{"compound": "NaSbSe₂", "space_group": "R3̄m", "method": "MVS", "computed energy gap [eV]": 1.3, "experimental value": "NaSbSe2 (Fm-3m): band gap = 1.3 eV (298 K, approximate)"}
{"compound": "SrCaPb₂Te₄", "space_group": "Cmmm", "method": "r²SCAN", "energy relative to the ordered P2/m structure [meV/atom]": -24.66}
{"compound": "TiCoSi", "space_group": "P-62m", "system": "+1.5% shear strain between [11-20] and [0001]", "method": "MS-B86bl", "average DOS within approximately ±0.2 eV of the Fermi level [states/eV per atom]": 0.650}
{"compound": "MnRh", "space_group": "Pmma", "method": "GGA-PBEsol", "remark": "not the ground state; doubtful", "atomic volume [Å^3/atom]": 12, "experimental value": "MnRh (Pm-3m): volume = 14.10 Å³/atom (diffraction)"}
{"compound": "CoAg₂Sn₄", "space_group": "C2/m", "method": "optB88-vdW", "computed energy gap [eV]": 0.0}
{"compound": "NpAsTe", "space_group": "P4/nmm", "method": "OFR2", "total magnetic moment per atom [μB per atom]": 1.2}
{"compound": "thortveitite-type Sc₂Si₂O₇", "method": "GGA-PBEsol", "atomic volume [Å^3/atom]": 12, "experimental value": "volume = 11.47 Å³/atom (diffraction)"}
{"compound": "La2RhPdB2N2", "space_group": "P-4m2", "method": "r²SCAN", "atomic volume [Å^3/atom]": 14}
{"compound": "SeS", "space_group": "C2", "method": "HSE06+D3(BJ)", "computed direct band gap [eV]": 2.514}
{"compound": "Cs₄K₂SbP", "space_group": "P6̄m2", "system": "uniaxial strain ε = +2% along [0001]", "method": "HSE06", "computed direct band gap [eV]": 0.840, "E_strained − E_unstrained [meV/atom]": 0.867, "σ (uniaxial, tension positive) [GPa]": 0.292}
{"compound": "CrCu₃", "space_group": "Pmmn", "system": "(001) plane strained biaxially by -1%", "method": "r²SCAN", "total magnetic moment per atom [μB per atom]": 0.0}
{"compound": "PdIn", "space_group": "Pm3̄m", "system": "(110) plane strained biaxially by +1.2%", "method": "GGA-PBEsol", "average DOS within approximately ±0.2 eV of the Fermi level [states/eV per atom]": 0.352, "Fermi-surface average of vF [10⁵ m/s]": 9.928, "E_strained − E_unstrained [meV/atom]": 1.965, "mean in-plane normal stress in the tension-positive convention [GPa]": 2.037}
{"compound": "WMnFeGa", "space_group": "P4₂22", "method": "r²SCAN", "E_f [eV atom⁻¹]": 0.1}
{"compound": "C₄H₅NO₃", "space_group": "P2₁2₁2₁", "method": "HSE06+D3", "a-axis lattice constant [Å]": 5.459, "lattice parameter b [Å]": 7.246, "lattice parameter c [Å]": 12.16, "density ρ [g/cm3]": 1.589, "average nearest-neighbor distance ⟨dNN⟩ [Å]": 1.135, "d_min(H–first shell) [Å]": 1.002, "experimental value": "a = 7.276, b = 7.67, c = 8.947 Å (295 K, diffraction, on the paper's own axes)"}
{"compound": "Li₂AgF₃", "space_group": "P3̄m1", "method": "GGA-PBEsol", "E_f [eV atom⁻¹]": -2.3}
{"compound": "AlAu₃O₆", "space_group": "C2/m", "system": "uniaxial strain ε = +1% along [010]", "method": "GGA-PBEsol", "remark": "doubtful: two programs disagree under PBEsol", "atomic volume [Å^3/atom]": 12}
{"compound": "Al₆AsP₅", "space_group": "Cm", "system": "uniaxial strain ε = +2% along [001]", "method": "GGA-PBEsol", "conduction-band effective mass [m₀]": 0.32}
{"compound": "Rb3NbSeTe3", "space_group": "R3m", "method": "GGA-PBEsol", "C44 [GPa]": 5.22}
{"compound": "Lu₂S₃", "space_group": "R3̄m", "system": "(0001) plane strained biaxially by -1%", "method": "r2SCAN+D3(BJ)", "atomic volume [Å^3/atom]": 25}
{"compound": "In₂SnGeSe₄", "space_group": "P2/m", "method": "PET-OMat-S (machine-learned potential)", "atomic volume [Å^3/atom]": 26}
{"compound": "TiRuP₂O₈", "space_group": "Amm2", "method": "GGA-PBEsol", "E_f [eV atom⁻¹]": -1.5}
{"compound": "In₄BiAs₂Sb", "space_group": "C222", "system": "ordered, space group C222", "method": "MACE-MPA-0 (machine-learned potential)", "atomic volume [Å^3/atom]": 34}
{"compound": "HfZr₄N₄", "space_group": "I4/m", "method": "GGA-PBEsol", "atomic volume [Å^3/atom]": 13}
{"compound": "Ni₂In₃", "space_group": "P3̄m1", "system": "uniaxial strain ε = +1.2% along [0001]", "method": "r²SCAN", "average DOS within approximately ±0.2 eV of the Fermi level [states/eV per atom]": 0.310, "σ (uniaxial, tension positive) [GPa]": 2.098}
{"compound": "Fe₂WCSn", "space_group": "P4/mmm", "system": "(001) plane strained biaxially by -2%", "method": "HSE06", "total magnetic moment per atom [μB per atom]": 0.8}
{"compound": "SnGe₂S₄Te₂", "space_group": "Cm", "method": "MS-PBEl", "computed energy gap [eV]": 0.0}
{"compound": "BaIrO2", "space_group": "Cmcm", "system": "+1% biaxial strain in the (010) plane", "method": "HSE12s", "computed energy gap [eV]": 0.0}
{"compound": "CFN", "space_group": "Imm2", "method": "r2SCAN+D3(BJ)", "remark": "doubtful", "directionally averaged hole effective mass (harmonic mean) [m₀]": 4.133}
{"compound": "Lu₂OS₂", "space_group": "P2₁/c", "method": "SevenNet-0 (machine-learned potential)", "remark": "without LO-TO splitting", "maximum zone-center phonon frequency (no LO-TO splitting) [cm⁻¹]": 510}
{"compound": "AgCuAl₂S₄", "space_group": "I4̄2m", "system": "(001) plane strained biaxially by +1.5%", "method": "HSE06", "out-of-plane strain ε⊥ for the (001) orientation [%]": -1.833}
{"compound": "orthorhombic perovskite CaZrO₃", "method": "r²SCAN", "atomic volume [Å^3/atom]": 13, "experimental value": "volume = 12.87 Å³/atom (diffraction)"}
{"compound": "V6RuCo", "space_group": "Pm-3", "method": "r²SCAN", "atomic volume [Å^3/atom]": 13}